| formula | space group | case | theory | remark | ionization potential [eV] | expt. |
|---|---|---|---|---|---|---|
| wurtzite AlSb | - | (11-20)-oriented surface, 10.9 Å thick | LDA | - | 5.17 | AlSb (phase not stated): ionisation energy = 5.22 eV (photothreshold) |
| CdHg2Zn2Te5 | Cm | (010)-oriented surface, 4.4 Å thick | PBE | - | 5.07 | - |
| WSSe | - | neutral S vacancy in a sheet, 36-atom cell | HSE06 | doubtful | 5.42 | - |
| BaGa2As2 | P21/c | (010) surface, 14.8 Å film | PBEsol | - | 3.54 | - |
| LiGaGe-type LiZnSb | - | (10-10)-oriented surface, 15.5 Å thick | PBE+D3(BJ) | - | 4.24 | - |
| Al3PAs2 | P3m1 | (11-20)-oriented surface, 6.0 Å thick | PBE | - | 5.42 | - |
| Al3P2As | P3m1 | (11-20) surface, 9.8 Å film | LDA | - | 5.73 | - |
| Hf3ZrS4Se4 | Pm | free-standing 2D crystal, 2-layer | LDA | - | 5.96 | - |
| rutile TiO2 | - | (001)-oriented surface, 4.4 Å thick | HSE06 | - | 6.25 | ionisation energy = 7.57 eV (single crystal, (001) face, UPS work function plus XPS valence-band edge) |
| InGa2As3 | Imm2 | (100)-oriented surface, 4.1 Å thick | LDA | - | 5.36 | - |
| BiAsO4 | I4_1/a | (001)-oriented surface, 5.9 Å thick | HSE06@PBE | - | 8.29 | - |
| Sb2Te3 | R-3m | free-standing 2D crystal, 3-layer | r2SCAN | - | 4.58 | - |
| TlVC2 | R3m | (11-20)-oriented surface, 3.5 Å thick | PBE | - | 4.07 | - |
| Sr2ZrTiO6 | I4/m | (100) surface, 5.6 Å film | PBEsol | - | 5.44 | - |
| InGaSSe | R3m | free-standing 2D crystal, 4-layer | rev-vdW-DF2 | doubtful | 6.34 | - |
| InTe | P-6m2 | free-standing 2D crystal, 2-layer | PBEsol | - | 5.11 | - |
| orthorhombic MgSiN2 | Pna2_1 | (010)-oriented surface, 6.5 Å thick | HSE06@PBE | - | 6.29 | - |
| Ga3Al3As3Bi2Sb | Cm | (010) surface, 6.4 Å film | LDA | - | 4.95 | - |
| AlSe | C2/m | sheet, 4 layers | optB88-vdW | - | 5.01 | - |
| Ga3Al2P5 | Cm | (010)-oriented surface, 7.7 Å thick | LDA | - | 5.68 | - |
| Sn2SSe | P21/m | sheet, 2 layers | rev-vdW-DF2 | - | 4.57 | - |
| GeSiCSn | P3m1 | (11-20) surface, 3.7 Å film | PBEsol | - | 4.82 | - |
| Li3AlGa2S6 | C2 | sheet, 1 layer | HSE06@PBE | - | 7.70 | - |
| InGaN2 | Pmn2_1 | (100)-oriented surface, 6.7 Å thick | RPBE | - | 5.22 | - |
| Ga2SeS | R3m | free-standing 2D crystal, 3-layer | PBE+D3(BJ) | doubtful | 5.09 | - |
| Na4SnS4 | P-42_1c | (001)-oriented surface, 3.5 Å thick | PBE | - | 5.33 | - |
| LaYSc2O6 | Cm | (010)-oriented surface, 6.9 Å thick | TPSS | - | 4.40 | - |
| Ga2AlAs3 | Imm2 | (100) surface, 4.1 Å film | HSE06@PBE | - | 5.78 | - |
| TiSiC2 | R3m | (11-20) surface, 7.9 Å film | PBEsol | - | 4.30 | - |
| γ-SnF2 | - | (001)-oriented surface, 6.1 Å thick | PBEsol | - | 5.62 | - |
| Bi2Te3 | R-3m | free-standing 2D crystal, 3-layer | PBE+D3(BJ) | - | 4.92 | Bi2Te3 (R-3m): ionisation energy = 5.3 eV (photoemission threshold) |
| wurtzite ZnS | P6_3mc | (10-10)-oriented surface, 10.0 Å thick | PBE0@PBE | - | 7.22 | ZnS (phase not stated): ionisation energy = 7.5 eV |